Computed values

| formula | symmetry | system | experiment | theory | remark | result |
|---|---|---|---|---|---|---|
| tetragonal RuFeGe3 | P-4c2 | - | - | r2SCAN meta-GGA | - | largest atomic moment 1.55 μB; magnetisation 0.00 T; lead of parallel spins over the best other order -68 meV per magnetic atom |
| orthorhombic ordered NiSb0.5As0.5 | Pmmn | - | - | r2SCAN meta-GGA | - | bulk modulus 134 GPa |
| tetragonal ZnSrPF | P4/nmm | - | - | r2SCAN+rVV10 | - | net moment 0.00 μB/atom |
| SrY2Al2O7 | I4/mmm | - | - | r2SCAN+rVV10 | - | volume 11.0 Å³/atom |
| orthorhombic AlSr3Sb2P | Cmce | - | - | r2SCAN+rVV10 | - | density 4.24 g/cm³; energy above competing phases 13 meV/atom; cohesive energy 3.82 eV/atom |
| CoNiPt | Imm2 | - | - | r2SCAN meta-GGA | - | density 13.96 g/cm³; cohesive energy 5.12 eV/atom; states at Fermi level 0.691 per eV per atom |
| orthorhombic ZnNH2F | I212121 | - | - | HSE06 hybrid DFT | - | calculated band gap 5.41 eV |
| triclinic PaAlBr4Cl3F | P1 | - | - | HSE06 hybrid DFT | - | calculated least direct gap 3.27 eV |
| triclinic TiAl3Ga5O14(-121) surface | P1 | - | - | DFT (PBEsol) | - | surface energy 1.44 J/m2 |
| tetragonal spinel nickel chromite | - | - | net moment = 0.0429 μB/atom; NiCr2O4 (Fddd): ordered moment = 1.83 μB (for Ni, 2 K, neutron powder diffraction) | r2SCAN+U | the magnetic order is undecided | largest atomic moment 2.44 μB; magnetisation 0.16 T |
| hexagonal BiCu5Ca6LiP5 | P-62m | - | - | r2SCANh | - | volume 19.7 Å³/atom |
| rhombohedral AgCa2O2Cl | R-3m | - | - | r2SCAN meta-GGA | - | bulk modulus 66 GPa |
| rhombohedral Ge3Te2O12(01-12) surface | R-3 | - | - | r2SCAN meta-GGA | - | surface energy 0.89 J/m2 |
| CaCuGe3 | Pm-3n | (211) surface | - | r2SCAN meta-GGA | perhaps lowered by a distortion | surface energy 0.46 J/m2 |
| monoclinic MgWO4·H2O | C2/c | - | - | r2SCAN meta-GGA | - | net moment 0.00 μB/atom |
| tetragonal sodium tantalate | - | - | NaTaO3 (Pnma): density = 7.127 g/cm³ (single crystal) | r2SCAN+rVV10 | - | density 7.12 g/cm³; energy above competing phases 11 meV/atom; cohesive energy 6.51 eV/atom |
| tetragonal InCo2Th2 | P4/mbm | - | - | r2SCAN meta-GGA | - | energy of formation -0.27 eV/atom |
| Mn3Al2Si3O12 | Ia-3d | - | formation enthalpy = -5693.6 kJ/mol (spessartine, 298 K) | HSE06 hybrid DFT | - | energy of formation -2.71 eV/atom |
| monoclinic HfCr2InK2S8(001) surface | C2/m | slab: large | - | r2SCAN meta-GGA | - | adsorption energy of H by r2SCAN -0.47 eV; adsorption energy of OH by r2SCAN 0.46 eV; adsorption energy of H less that of OH by r2SCAN -0.92 eV |
| AgZn2IrO4 | P-3m1 | - | - | r2SCAN meta-GGA | - | bulk modulus 163 GPa |
| SrCuGa | Pnma | - | - | r2SCAN meta-GGA | - | energy of formation -0.28 eV/atom |
| orthorhombic Zn2Au3PtIr4Ti8 | Amm2 | - | - | r2SCAN meta-GGA | the magnetic order is undecided | largest atomic moment 0.56 μB; magnetisation 0.00 T; size of the spin polarisation at Fermi level 0.00 % |
| orthorhombic Pd3AsS5 | P212121 | - | - | r2SCAN meta-GGA | - | density 5.52 g/cm³; energy above competing phases 42 meV/atom; cohesive energy 3.65 eV/atom; states at Fermi level 0.32 per eV per atom |
| orthorhombic NiMg2O4 | Cmmm | - | - | HSE06 hybrid DFT | - | volume 10.0 Å³/atom |
| TlZn2RhSe4 | P3m1 | - | - | HSE06 hybrid DFT | - | calculated band gap 1.13 eV |
| trigonal Mo7Na5Si4N18 | P3m1 | - | - | r2SCAN meta-GGA | the magnetic order is undecided | net moment 0.04 μB/atom |
| monoclinic beryllium bicarbonate | C2/c | - | - | r2SCAN+rVV10 | - | density 2.19 g/cm³; energy above competing phases 16 meV/atom; cohesive energy 5.31 eV/atom |
| tetragonal Al9CuHf2 | P4/mmm | - | - | r2SCAN meta-GGA | - | calculated band gap 0.00 eV |
| tetragonal GaNiCa | P4/nmm | - | - | DFT (PBEsol) | - | calculated band gap 0.00 eV |
| tetragonal PaBO4 | I41/amd | - | - | HSE06 hybrid DFT | - | energy of formation -3.21 eV/atom |
| rhombohedral InScTe2 | R-3m | elements: metals | - | r2SCAN+rVV10 | - | energy of the cheapest swap of two unlike atoms 1.57 eV |
| trigonal Lu2Ca3O6 | P-3m1 | - | - | HSE06 hybrid DFT | - | calculated least direct gap 5.76 eV |